MACE-MPA-0 (machine-learned potential) predicts that La₃YSe₆ [P3m1] has a lowest ω_opt(Γ) (< 0 if imaginary) of 40.33 cm⁻¹.
SevenNet-0 (machine-learned potential) predicts that ScCd₂BiO₆ [R3] has a volume per atom of 13.5 Å3/atom.
PET-MAD-S 1.6 (machine-learned potential) gives AgSn₂Te₃ [Immm] (+1% axial strain in the [010] direction) an E_strain of 0.758 meV atom⁻¹ and a uniaxial normal stress (compression negative) of 0.770 GPa.
vdW-DF3-opt1 predicts that Ca₂PdNiZn [Imm2] has a volume per atom of 19.5 Å3/atom.
vdW-DF-cx gives CaSb₂ [P2₁/m] an electronic DOS in a window of about ±0.4 eV centered on the Fermi energy of 0.336 states/eV per atom.
DFT-PBEsol predicts that Y5B [R-3m] has a calculated band gap of 0.00 eV.
Experiment gives BiPO4 (P21/c) at ambient pressure a highest zone-centre phonon of 1076 cm⁻¹ (FTIR of powder). DFT-r2SCAN gives BiPO4 [Cmcm] (at 4 GPa) (remark: without LO-TO splitting) an ω_max(Γ) of 1073 cm⁻¹.
In experiments on SiS2 (I-42d), the volume is 21.34 Å³/atom (diffraction). rev-vdW-DF2 predicts that SiS₂ [Pna2₁] has a volume per atom of 21.4 Å3/atom.
DSH predicts that Sn₂Cd₃STe₄ [R3m] has a calculated smallest valence-to-conduction band gap at the same k-point of 1.762 eV.
DFT-r2SCAN predicts that In₃GaB₂As₆ [P3m1] has a volume per atom of 22.5 Å3/atom.
DFT-r2SCAN gives Rb3Ag3Sb2 [R-3m] (on the lattice of Cs3Ag3Sb2) a mean nearest-neighbor separation of 3.193 angstrom and a Rb-site bond distance averaged over the first neighbor shell of 4.119 angstrom.
WC predicts that NaLi₂Bi [Immm] has a volume per atom of 21.2 Å3/atom.
WC predicts that LaScGa₂ [P4/mmm] has a basal-plane resistivity scaling figure of merit (ρ0λ) of 15.14 10⁻¹⁶ Ω m² and a c-axis resistivity–mean free path product of 25.96 10⁻¹⁶ Ω m².
Experimentally, CS2 (Cmce) at ambient pressure has a highest zone-centre phonon of 1530 cm⁻¹ (ATR infrared). HSE06+D3 predicts that CS₂ [Cmce] (pressure: 1.5 GPa) (remark: without LO-TO splitting) has an ω_max(Γ) of 1596 cm⁻¹.
In experiments on CaAuGe (Pnma), the volume is 20.76 Å³/atom (diffraction). DFT-r2SCAN predicts that CaAuGe [P-6m2] has a volume per atom of 21.5 Å3/atom.
HISS predicts that RbBeCl₃ [Cmc2₁] (+1.6% axial strain in the [001] direction) has a calculated band gap of 7.38 eV.
DFT (LDA) predicts that Nb₂NiAl₃ [R3̄m] has a volume per atom of 14.4 Å3/atom.
DFT-HSE06 predicts that CdZnSeTe [P3m1] (-4.5% equibiaxial strain in (0001)) has a lowest ω_opt(Γ) (< 0 if imaginary) of 23.34 cm⁻¹.
DFT-PBEsol gives MgCdHf2O6 [Amm2] an average high-frequency dielectric constant of 4.807 and a mean long-wavelength refractive index of 2.192.
PBEsol+DMFT gives Sr2MnO4 [I4/mmm] (remark: not the ground state) a calculated band gap of 0.84 eV.
MACE-MPA-0 (machine-learned potential) gives LaY₂In [P4/mmm] (remark: without LO-TO splitting) an ω_max(Γ) of 137 cm⁻¹.
GAM gives Ti₃SnC [Pm3̄m] a VRH Poisson's ratio of 0.394, a polycrystalline longitudinal sound velocity of 5.696 km/s, a transverse acoustic velocity vT in polycrystalline form of 2.380 km/s and a Debye temperature ΘD from the average sound velocity of 324.4 K.
DFT-PBEsol predicts that Hf₃NbCN₃ [Pm3̄m] has an electronic DOS in a window of about ±0.2 eV centered on the Fermi energy of 0.324 states/eV per atom.
PET-OMat-S (machine-learned potential) predicts that Ti₄ZnAlN₂ [P6̄m2] has a ΔHf of -1.13 eV/atom.